First-principles data

P(Se) (site 3 of 3) in ordered HfSe1.5Te0.5 (P3m1) (1 in 12) was studied in PET-MAD-S 1.6 (machine-learned potential) (remark: doubtful: it includes the strain energy of another functional's geometry), where its substitution energy equals 1.89 eV.
The (001) face of stishovite (SiO2) (P4_2/mnm) (6.7 Å film) was studied in PW91 (remark: doubtful: it includes the strain energy of another functional's geometry), where its surface energy equals 2.69 J/m^2. When SiO2 (amorphous) is measured, the mean surface energy is 0.26 J/m² (296 K, total surface energy (enthalpy), heat of solution).
Within PET-MAD-S 1.6 (machine-learned potential), PbAlGeH (P3m1) is found to have a largest normal-mode wavenumber at the simulation cell's Brillouin-zone center of 1452 1/cm.
ordered W0.5Mo0.5S2 (Cm) was studied in vdW-DF-cx (remark: doubtful: it includes the strain energy of another functional's geometry), where its E_form equals -1.07 eV/atom.
YMn6Sn4Ge2 (P6/mmm) was studied in PW91, where its net magnetization equals 0.94 Bohr magnetons per atom. Experimentally, YMn6Sn4Ge2 (P6/mmm) has a saturation moment per atom of 0.9846 μB (hexagonal, Ge on 2c, single crystal, 1.8 K, DC magnetization).
Ta4InTe4Se4(001) surface (F-43m) (11.2 Å film) was studied in DFT-PBE, where its density of states within about 0.2 eV of the Fermi energy equals 0.387 states/eV per atom.
Within LAK, Hf5CP2N2 (Cm) (remark: doubtful: it includes the strain energy of another functional's geometry) is found to have an E_form of -1.24 eV/atom.
Within rVV10, an isolated sheet of ordered InSe0.5S0.5 (R3m) (4 layers) is found to have a harmonic average of the effective mass of holes over crystal directions of 2.302 m₀.
Tl3Al2GaSe5Te (Cm) was studied in SevenNet-0+D3(BJ) (machine-learned potential), where its volume per atom equals 28.4 Å³ per atom.
Within DFT-PBE, neutral V(Si) (site 4 of 7) in Ta2W2GeSi7 (Imm2) (24-atom cell) is found to have a mean radial displacement of the defect's first coordination shell (positive outward) of 0.002 Å and a max. displacement of host atoms of 0.102 Å.
Lu2Fe3NiB4C2 (C222) was studied in PET-OMat-S (machine-learned potential), where its aggregate shear-wave velocity V_S equals 2.958 km/s and its Debye temperature from elastic wave velocities equals 447.7 K.
N-phase NaNbO3 was studied in DFT-PBE, where its computed widest band gap in the vicinity of the Fermi level equals 2.708 eV and its computed E_LUMO − E_HOMO equals 2.708 eV. In experiments on NaNbO3 (orthorhombic perovskite, Pbcm), the band gap is 3.45 eV.
PtAuIn4 (R-3m) was studied in MACE-MPA-0 (machine-learned potential), where its shear modulus (VRH average) equals 22.58 GPa, its VRH Young's modulus equals 60.74 GPa, its elastic stiffness c11 equals 97.01 GPa, its elastic stiffness c12 equals 50.75 GPa, its elastic stiffness c13 equals 47.46 GPa and its elastic stiffness c33 equals 102.5 GPa.
S(Sb) (next to 3 Ga and 1 In) in InGaAsSb (Pm) (25% S) was studied in MS2, where its computed E_LUMO − E_HOMO equals 0.000 eV.
The (100) surface of HfTiGe2Si2 (C2) (6.6 Å film) was studied in RPBE (remark: doubtful: it includes the strain energy of another functional's geometry), where its surface energy equals 1.44 J/m^2.
HgInAlO4 (R3m) was studied in DFT-PBE, where its lowest optical phonon frequency at Γ (imaginary shown as negative) equals 34.92 1/cm.
hcp Hf was studied in DFT-PBEsol, where its density of states within about 0.2 eV of the Fermi energy equals 0.810 states/eV per atom and its mean Fermi velocity ⟨v_F⟩ equals 3.920 10⁵ m/s.
Within SCAN, La2CeIr9 (R3m) (remark: doubtful: the average over energy may be far from the value at the Fermi level itself, and can even change the other way) is found to have a density of states within about 0.4 eV of the Fermi energy of 1.039 states/eV per atom.
Within DFT-PBE, ordered Rb0.5Li0.5F(001) surface (C2/c) (11.6 Å film) is found to have an ionization energy of 5.72 eV.
A neutral Se vacancy in SrMgSe2 (R-3m) (under -1.5% of biaxial strain in the (0001) plane ({111} on the underlying cubic axes), 28-atom cell, from the pure elements) was studied in PBE+D3(BJ) (remark: doubtful: it includes the strain energy of another functional's geometry), where its formation energy E_f equals 4.41 eV.
Si(001) surface (8.2 Å film, hydrogen-capped) was studied in DFT-HSE06, where its EA equals 3.42 eV.
Within DFT (LDA), AlPO4(001) surface (P2_1) (13.4 Å film) is found to have a computed E_g of 4.54 eV. In experiments on bulk AlPO4 (phase not stated), the optical gap is 8.1 eV.
C11b WSi2(001) surface (3.9 Å film) was studied in DFT-PBE (remark: doubtful: it includes the strain energy of another functional's geometry), where its surface energy equals 2.42 J/m^2.
Within PET-OMat-S (machine-learned potential), LiNiCdIn (F-43m) (remark: without LO-TO splitting) is found to have a highest optical phonon frequency at Γ of 348 1/cm.
Within revPBE, PtPdSi2(010) surface (Pmc2_1) (12.2 Å film) is found to have a density of states within about 0.2 eV of the Fermi energy of 0.443 states/eV per atom.
Within DFT (LDA), GaAl2Sb3(11-20) surface (P3m1) (8.8 Å film) is found to have an EA of 4.06 eV.
Within DFT-PBE, tetragonal rutile VO2(100) surface (4.6 Å film) is found to have a mean distance to the closest neighbouring atom of 1.806 Å, a separation of the film's two opposite outermost atomic planes of 4.199 Å and a closest atom–atom distance of 1.801 Å.
Within DFT-r2SCAN, Ag(Mg) in T2-MgAl2C2 (1 in 9) is found to have a computed E_LUMO − E_HOMO of 0.000 eV.
An isolated sheet of HfSSe was studied in DFT (LDA), where its computed E_g equals 0.45 eV.
Within PBE+D4, the (110) surface of chalcopyrite CuInSe2 (I-42d) (8.3 Å film) is found to have an EA of 4.37 eV. Experimentally, CuInSe2 (chalcopyrite, I-42d) has an electron affinity of 4.26 eV.
Te substituting for As (next to 1 Al and 3 Ga) in CuPt-ordered GaAlAs2 (R3m) (1 in 14) was studied in PBE+D3(BJ) (remark: doubtful: it includes the strain energy of another functional's geometry), where its substitution energy equals 1.05 eV.
Neutral V(Nb) in Nb2CAs MAX phase (32-atom cell, from the pure elements) was studied in rSCAN (remark: doubtful: it includes the strain energy of another functional's geometry), where its formation energy E_f equals 3.35 eV.